Computed values

Within DFT-HSE06, PdAg<sub>3</sub>PtNb [Pm] is found to have a volume of 16.5 Å³/atom.
A15 IrTi<sub>3</sub> was studied in DFT-PBEsol, where its volume equals 15.2 Å³/atom. In the lab, IrTi3 (Pm-3n) shows a volume of 15.71 Å³/atom (diffraction).
Within DFT-r2SCAN, ordered Ba<sub>2</sub>InTe<sub>1.5</sub>Se<sub>2.5</sub> [P1] is found to have a volume of 34.7 Å³/atom.
Bi2SSe2 [Pnma] was studied in DFT-PBEsol, where its volume equals 26.1 Å³/atom.
ordered Mg<sub>0.2</sub>Zn<sub>0.8</sub>O [I4/mmm] was studied in PET-OMAD-S (machine-learned potential), where its volume equals 9.6 Å³/atom.
Pt3Ag5 [Cmmm] was studied in EAM (force field), where its volume equals 15.6 Å³/atom.
Ti4Ni2P3 [Amm2] was studied in MACE-MPA-0 (machine-learned potential), where its volume equals 13.2 Å³/atom.
Pb2ZrSnO6 [R3] was studied in DFT (LDA), where its volume equals 13.4 Å³/atom.
Zn<sub>2</sub>PdAg<sub>3</sub>Mg<sub>2</sub> [Fmmm] was studied in PET-OMat-S (machine-learned potential), where its volume equals 16.7 Å³/atom.
Within DFT-r2SCAN, TiNbAl3Pt3 [Pmm2] is found to have a volume of 15.5 Å³/atom.
zinc-blende SnC was studied in LAK, where its volume equals 16.6 Å³/atom.
Within WC, Zn<sub>4</sub>SbPN<sub>6</sub> [Cm] is found to have a volume of 11.8 Å³/atom.
Within PET-OMAD-S (machine-learned potential), CuAg5Al9 [C2] is found to have a volume of 15.8 Å³/atom.
Mo<sub>4</sub>WCoNbTa<sub>2</sub> [Cm] was studied in MACE-MPA-0 (machine-learned potential), where its volume equals 16.0 Å³/atom.
Within DFT-r2SCAN, Ni5Pd3Au6Al2 [C2] is found to have a volume of 14.3 Å³/atom.
Within TM, Pt4Au [C2/m] is found to have a volume of 15.4 Å³/atom.